Simulation summary

C3GeSn4 (P-43m, #215) was studied in MACE-MPA-0 (machine-learned potential), where its shear modulus (Hill average) equals 38.25 GPa, its Young's modulus (Hill average) equals 102.0 GPa, its elastic constant C11 equals 134.7 GPa, its elastic constant C12 equals 85.39 GPa and its elastic constant C44 equals 51.32 GPa.
Within SevenNet-0 (machine-learned potential), AsBa2LaO6 (Fm-3m, #225) is found to have a shear modulus (Hill average) of 57.59 GPa, a Young's modulus (Hill average) of 150.5 GPa, a Poisson's ratio (Hill average) of 0.307, a longitudinal speed of sound in a polycrystal of 5.708 km/s, a transverse speed of sound in a polycrystal of 3.015 km/s and an elastic Debye temperature of 404.0 K.
Within PET-OMAD-S (machine-learned potential), zinc-blende MgTe is found to have a shear modulus (Hill average) of 9.08 GPa, a Young's modulus (Hill average) of 25.33 GPa, an elastic constant C11 of 46.53 GPa, an elastic constant C12 of 37.19 GPa, an elastic constant C44 of 14.13 GPa and a Poisson's ratio (Hill average) of 0.395.
MoNbSi4Ti2 (Pmm2, #25) was studied in PET-OMAD-S (machine-learned potential), where its shear modulus (Hill average) equals 68.05 GPa, its Young's modulus (Hill average) equals 179.0 GPa, its Poisson's ratio (Hill average) equals 0.315, its longitudinal speed of sound in a polycrystal equals 6.694 km/s, its transverse speed of sound in a polycrystal equals 3.479 km/s and its elastic Debye temperature equals 473.7 K.
AlInO3 (Cm, #8) was studied in MACE-MPA-0 (machine-learned potential), where its shear modulus (Hill average) equals 39.18 GPa, its Young's modulus (Hill average) equals 102.5 GPa, its Poisson's ratio (Hill average) equals 0.308, its longitudinal speed of sound in a polycrystal equals 5.138 km/s, its transverse speed of sound in a polycrystal equals 2.707 km/s and its elastic Debye temperature equals 395.9 K.
Within MACE-MPA-0 (machine-learned potential), In3GaAs3Sb (Amm2) is found to have a shear modulus (Hill average) of 20.10 GPa, a Young's modulus (Hill average) of 52.73 GPa, a Poisson's ratio (Hill average) of 0.312, a Vickers hardness (empirical estimate) of 3.034 GPa, a longitudinal speed of sound in a polycrystal of 3.734 km/s and a transverse speed of sound in a polycrystal of 1.952 km/s.
CCa2LaP (P4mm, #99) was studied in PET-OMAD-S (machine-learned potential), where its shear modulus (Hill average) equals 19.98 GPa, its Young's modulus (Hill average) equals 52.48 GPa, its elastic constant C11 equals 77.75 GPa, its elastic constant C12 equals 41.44 GPa, its elastic constant C13 equals 37.09 GPa and its elastic constant C33 equals 49.53 GPa.
Within GGA-PBEsol, InSSeTl (R3m, #160) is found to have a shear modulus (Hill average) of 22.95 GPa, a Young's modulus (Hill average) of 59.75 GPa, an elastic constant C11 of 83.84 GPa, an elastic constant C12 of 35.50 GPa, an elastic constant C13 of 35.79 GPa and an elastic constant C33 of 71.22 GPa.
Within SevenNet-l3i5 (machine-learned potential), FeSi-type RuSi is found to have a shear modulus (Hill average) of 57.76 GPa, a Young's modulus (Hill average) of 150.2 GPa, an elastic constant C11 of 158.6 GPa, an elastic constant C12 of 108.3 GPa, an elastic constant C44 of 99.78 GPa and a Poisson's ratio (Hill average) of 0.300.
Pt3Zn5 (Pmm2, #25) was studied in MACE-MPA-0 (machine-learned potential), where its shear modulus (Hill average) equals 37.27 GPa, its Young's modulus (Hill average) equals 102.3 GPa, its Poisson's ratio (Hill average) equals 0.372, its longitudinal speed of sound in a polycrystal equals 3.771 km/s, its transverse speed of sound in a polycrystal equals 1.703 km/s and its elastic Debye temperature equals 233.2 K.
Within GGA-PBE, InO3Ta (R32, #155) is found to have a shear modulus (Hill average) of 23.01 GPa, a Young's modulus (Hill average) of 64.51 GPa, an elastic constant C11 of 142.4 GPa, an elastic constant C12 of 96.73 GPa, an elastic constant C13 of 85.21 GPa and an elastic constant C33 of 164.3 GPa.
As measured, CuInSe2 (I-42d) has a shear modulus of 21.81 GPa (polycrystal, 295 K, from pulse-echo speeds of sound). As measured, CuInSe2 (chalcopyrite, I-42d) has a Young's modulus of 68.8 GPa (ultrasound). Within GGA-PBE, CuInSe2 (P3m1, #156) (remark: doubtful) is found to have a shear modulus (Hill average) of 17.60 GPa, a Young's modulus (Hill average) of 47.16 GPa, an elastic constant C11 of 76.99 GPa, an elastic constant C12 of 42.36 GPa, an elastic constant C13 of 27.66 GPa and an elastic constant C33 of 91.32 GPa.
CoO2Zn (P3m1, #156) was studied in PET-OMat-S (machine-learned potential) (remark: not the ground state), where its shear modulus (Hill average) equals 35.23 GPa, its Young's modulus (Hill average) equals 97.09 GPa, its elastic constant C11 equals 183.3 GPa, its elastic constant C12 equals 119.5 GPa, its elastic constant C13 equals 97.20 GPa and its elastic constant C33 equals 197.2 GPa.
InGaAl2SbAs3 (Amm2) was studied in MACE-MPA-0 (machine-learned potential), where its shear modulus (Hill average) equals 27.32 GPa and its Young's modulus (Hill average) equals 71.13 GPa.
AgI2K (P-3m1, #164) was studied in PET-MAD-S 1.6 (machine-learned potential), where its shear modulus (Hill average) equals 7.14 GPa, its Young's modulus (Hill average) equals 19.28 GPa, its elastic constant C11 equals 31.00 GPa, its elastic constant C12 equals 16.23 GPa, its elastic constant C13 equals 15.30 GPa and its elastic constant C33 equals 38.75 GPa.
ordered In0.5Al0.5As0.5Sb0.5 (Pmm2, #25) was studied in GGA-PBE, where its shear modulus (Hill average) equals 27.02 GPa and its Young's modulus (Hill average) equals 68.36 GPa.
Within PET-MAD-S 1.6+D3(BJ) (machine-learned potential), N2ScY (P-1, #2) is found to have a shear modulus (Hill average) of 137.2 GPa, a Young's modulus (Hill average) of 321.8 GPa, a highest zone-centre vibration of the computed cell of 636.3 cm⁻¹ and an energy relative to the C2/m order of 6.089 meV/atom.
When AsB (cubic, F-43m) is measured, the shear modulus is 128 GPa and the Young's modulus is 388 GPa (single crystal). AsB (P-6m2, #187) was studied in GFN1-xTB (tight binding), where its shear modulus (Hill average) equals 36.83 GPa, its Young's modulus (Hill average) equals 94.74 GPa, its elastic constant C11 equals 397.2 GPa, its elastic constant C12 equals 152.9 GPa and its elastic constant C13 equals -0.14 GPa.
Experiment gives Ag (Fm-3m) a shear modulus of 30.3 GPa (fcc), a Young's modulus of 79 GPa (fcc), a C11 of 120 GPa (fcc, single crystal, 298 K), a C12 of 93.4 GPa (A1, single crystal, 298 K, adiabatic), a C44 of 44 GPa (fcc, single crystal) and a Poisson's ratio of 0.367 (fcc). Within PET-OMat-S (machine-learned potential), face-centered cubic Ag is found to have a shear modulus (Hill average) of 21.85 GPa, a Young's modulus (Hill average) of 60.51 GPa, an elastic constant C11 of 102.4 GPa, an elastic constant C12 of 79.87 GPa, an elastic constant C44 of 33.95 GPa and a Poisson's ratio (Hill average) of 0.385.
Within MACE-MPA-0 (machine-learned potential), N3Ta5V (Cm, #8) is found to have a shear modulus (Hill average) of 109.5 GPa, a Young's modulus (Hill average) of 292.2 GPa, a Poisson's ratio (Hill average) of 0.335, a longitudinal speed of sound in a polycrystal of 5.604 km/s, a transverse speed of sound in a polycrystal of 2.794 km/s and an elastic Debye temperature of 395.7 K.
ordered CoGe0.625Si0.375 (R3, #146) was studied in SevenNet-0 (machine-learned potential), where its shear modulus (Hill average) equals 60.16 GPa, its Young's modulus (Hill average) equals 161.0 GPa, its elastic constant C11 equals 252.8 GPa, its elastic constant C12 equals 124.7 GPa, its elastic constant C13 equals 122.3 GPa and its elastic constant C33 equals 249.1 GPa.
Within EAM (force field), AlCo2Cu (P-6m2, #187) is found to have a shear modulus (Hill average) of 41.80 GPa, a Young's modulus (Hill average) of 111.7 GPa, an elastic constant C11 of 162.2 GPa, an elastic constant C12 of 96.28 GPa, an elastic constant C13 of 72.53 GPa and an elastic constant C33 of 216.5 GPa.
BCu6HfZr (P4mm, #99) was studied in SevenNet-0 (machine-learned potential), where its shear modulus (Hill average) equals 33.13 GPa, its Young's modulus (Hill average) equals 91.97 GPa, its elastic constant C11 equals 169.2 GPa, its elastic constant C12 equals 112.0 GPa, its elastic constant C13 equals 120.6 GPa and its elastic constant C33 equals 194.6 GPa.
ordered NiS0.5Se0.5 (P4mm, #99) was studied in DFT-LDA (remark: doubtful: it relaxed to a cell whose proportions differ from the given one's by over 8%), where its shear modulus (Hill average) equals 35.67 GPa, its Young's modulus (Hill average) equals 91.89 GPa, its elastic constant C11 equals 133.0 GPa, its elastic constant C12 equals 66.90 GPa, its elastic constant C13 equals 44.13 GPa and its elastic constant C33 equals 93.27 GPa.